Compound & Symmetry & System & Theory & Atomic volume [A^3/atom] & experimental value \\
\hline
protactinium ruthenium silicide Pa$_{2}$Ru$_{3}$Si & R$\bar{3}$m & - & r²SCAN & 17 & - \\
O$_{3}$SbTl & R$\bar{3}$ & - & optB86b-vdW & 18 & O3SbTl (P6322): volume = 17.40 Å³/atom (diffraction) \\
rubidium beryllium fluoride RbBeF$_{3}$ & Pnma & - & r2SCAN+rVV10 & 15 & - \\
BaGa2Se4 & I422 & - & r²SCAN & 29 & - \\
BrCa$_{2}$FeO$_{3}$ & P4/nmm & - & r2SCAN+U & 16 & - \\
CaO$_{6}$Sr$_{2}$Te & Fm$\bar{3}$m & - & r2SCANh & 14 & CaO6Sr2Te (P21/c): volume = 13.91 Å³/atom (diffraction) \\
CeGa$_{2}$ intermetallic & P6/mmm & - & PBE & 22 & - \\
zirconium iron phosphide ZrFeP & Pnma & - & r²SCAN & 14 & - \\
cesium barium niobium selenide CsBaNb$_{2}$Se$_{6}$ & P$\bar{6}$m2 & - & r2SCAN+rVV10 & 28 & - \\
rubidium manganese fluoride Rb$_{7}$Mn$_{8}$F$_{23}$ & Amm2 & - & PBE0 & 16 & - \\
B$_{2}$CTa & Pmma & - & r²SCAN & 9 & - \\
TiPdSn intermetallic & Pnma & nonmagnetic calculation & r²SCAN & 18 & - \\
BrIrTe & C2/m & - & r2SCAN+rVV10 & 25 & - \\
Hf$_{2}$In$_{5}$ intermetallic & P4/mbm & - & r²SCAN & 23 & - \\
Rb2FeI4 & P21 & - & r2SCAN+U+rVV10 & 43 & - \\
titanium beryllium silicide TiBeSi & P6$_{3}$/mmc & - & r²SCAN & 13 & - \\
Be2I3Br & P2221 & - & r2SCAN+rVV10 & 31 & - \\
LuFe$_{5}$Al$_{7}$ intermetallic & Imm2 & - & r²SCAN & 14 & - \\
cerium nickel carbide CeNiC$_{2}$ & Cc & nonmagnetic calculation & r²SCAN & 13 & - \\
cesium potassium mercury selenide CsKHgSe$_{2}$ & Pmc2$_{1}$ & - & r2SCAN+rVV10 & 35 & - \\
scandium uranium oxide ScUO$_{4}$ & P4/mmm & - & r²SCAN & 12 & - \\
thallium copper oxide TlCuO & I4/mmm & - & r²SCAN & 19 & - \\
AgKO$_{4}$P & C2/c & - & r²SCAN & 14 & - \\
Nb4Co5Ni2Ga4 & I-42m & - & r²SCAN & 14 & - \\
cobalt tungsten chloride CoWCl$_{5}$ & Cmme & - & r2SCAN+U & 29 & - \\
lead selenide PbSe & P6$_{3}$/mmc & - & r2SCAN+rVV10 & 35 & PbSe (Fm-3m): volume = 28.45 Å³/atom (120 K, diffraction) \\
lanthanum iodide LaI$_{3}$ & P6$_{3}$/m & - & r²SCAN & 41 & - \\
lithium cobalt oxide Li$_{7}$Co$_{2}$O$_{7}$ & P$\bar{3}$1m & - & r²SCAN & 9 & - \\
TlMnF4 & C2/c & - & r2SCAN+rVV10 & 15 & - \\
strontium cobalt iron oxide Sr$_{5}$Co$_{2}$Fe$_{2}$O$_{11}$ & I4/mmm & - & r2SCAN+U & 13 & - \\
Sm$_{7}$Ag$_{33}$In$_{8}$ intermetallic & F$\bar{4}$3m & - & r²SCAN & 20 & - \\
BaZnBi$_{2}$ intermetallic & I4/mmm & - & r²SCAN & 32 & - \\